Calculations on monoclinic GaAl2PAs2 (Cm, No. 8) with GFN1-xTB (tight binding) (remark: without LO-TO splitting) yield a highest optical phonon frequency at Γ of 394 cm⁻¹.
Calculations on Mn2ZrPbO6 (R3) with PBEsol yield a cell volume per atom of 11.7 A^3/atom.
Calculations on monoclinic GaAlO3 (Cm, No. 8) with MACE-MPA-0+D3(BJ) (machine-learned potential) yield a cell volume per atom of 10.1 A^3/atom.
With LDA, we obtain for rhombohedral InAlS3 (R32, No. 155) a C13 of 59.03 GPa, a C33 of 150.7 GPa, a C44 of 33.19 GPa, a VRH Poisson's ratio of 0.323, a longitudinal wave velocity of the polycrystalline aggregate of 5.954 km s⁻¹ and a transverse sound velocity v_t of the polycrystalline aggregate of 3.047 km s⁻¹.
Calculations on Ba3B2As4 (P212121) (-2% biaxial strain in the (010) plane) with PBEsol yield a harmonic mean of the directional hole effective masses of 1.234 m_e, an E_strain of 3.799 meV atom⁻¹ and a mean in-plane stress σ_∥ (positive = tensile) of -1.035 GPa.
With LDA, we obtain for trigonal SiGe (P3m1, No. 156) a ΔE_f of 0.01 eV atom⁻¹.
With PET-MAD-S 1.6 (machine-learned potential), we obtain for orthorhombic NaAsF4 (Cmmm, No. 65) a modulus of rigidity (Hill average) of 20.48 GPa, an E_Hill of 53.97 GPa, a VRH Poisson's ratio of 0.318, a longitudinal wave velocity of the polycrystalline aggregate of 4.733 km s⁻¹, a transverse sound velocity v_t of the polycrystalline aggregate of 2.447 km s⁻¹ and a Θ_D (elastic) of 337.8 K.
Calculations on PbAl2SiO6 (P-3m1) with PBE+D3(BJ) yield a cell volume per atom of 11.6 A^3/atom.
With EAM (force field), we obtain for orthorhombic Mo2Fe (Fmmm, No. 69) (+2% uniaxial strain along [001]) a cell volume per atom of 14.5 A^3/atom.
With PBE, we obtain for trigonal GaAl2Sb2As (P3m1, No. 156) (+2% biaxial strain in the (10-10) plane) a min. optical phonon freq. at Γ (imag. as negative) of 45.51 cm⁻¹.
With PBEsol, we obtain for rhombohedral Cd4Se3Te (R-3m, No. 166) a cell volume per atom of 23.5 A^3/atom.
Calculations on an ultrathin sheet of ScTeCl with r2SCAN (remark: doubtful) yield an average distance from the Sc site to the atoms in its nearest-neighbour shell of 2.260 Å.
With r2SCAN+D3(BJ)-ATM, we obtain for rhombohedral Sc3GaN4 (R-3m, No. 166) (remark: doubtful: it includes the strain energy of another functional's geometry) a ΔE_f of -1.73 eV atom⁻¹.
With PBE, we obtain for MgAl2O4 spinel (Fd-3m) (-1.5% biaxial strain in the (001) plane, other dimensions held) a calculated minimum direct energy gap of 5.670 eV.
Calculations on tetragonal CuS (P4_2/mmc, No. 131) (-3% uniaxial strain along [110]) with PBEsol yield a cell volume per atom of 17.6 A^3/atom. Experimentally, unstrained CuS (P63/mmc) has a volume of 16.97 Å³/atom (diffraction).
With rev-vdW-DF2, we obtain for Sc2Ge2Te5 (P-3m1) a ΔE_f of -0.69 eV atom⁻¹.
Calculations on hexagonal MoP (P-6m2, No. 187) (-0.8% biaxial strain in the (0001) plane) with r2SCAN yield a cell volume per atom of 14.3 A^3/atom. In the lab, unstrained MoP (P-6m2) shows a volume of 14.35 Å³/atom (diffraction).
With PBE, we obtain for orthorhombic perovskite BaTiO3 (remark: without LO-TO splitting) a highest optical phonon frequency at Γ of 542 cm⁻¹. Experimentally, it has a highest zone-centre phonon of 532 cm⁻¹ (Raman scattering).
Calculations on orthorhombic Cr3Fe3Ge2 (Amm2, No. 38) (+4.5% shear strain between [100] and [010]) with PBEsol yield a density of states N(E) averaged over approximately E_F ± 0.2 eV of 0.942 states/eV per atom, a spin polarisation in the vicinity of the Fermi level of -0.12 %, a maximum local spin moment of 1.935 μB, an E_strain of 4.488 meV atom⁻¹ and a τ of 2.619 GPa.
With SevenNet-0 (machine-learned potential), we obtain for tetragonal Pb2SnHfO6 (P4/mmm, No. 123) a cell volume per atom of 14.2 A^3/atom.
With PBEsol, we obtain for triclinic La2FeCoO6 (P-1, No. 2) a maximum local spin moment of 3.532 μB.
Calculations on monoclinic HfZrGe2O8 (P2, No. 3) with mBJ yield a harmonic mean of the directional hole effective masses of 1.971 m_e.
Calculations on rhombohedral Na2NbOsO6 (R-3, No. 148) with MACE-MPA-0 (machine-learned potential) yield a B_0 of 136 GPa.
With HSE06@PBE, we obtain for double perovskite Ba2YNbO6 a calculated E_g of 4.88 eV. In experiments on it, the band gap is 3.8 eV (powder, diffuse reflectance).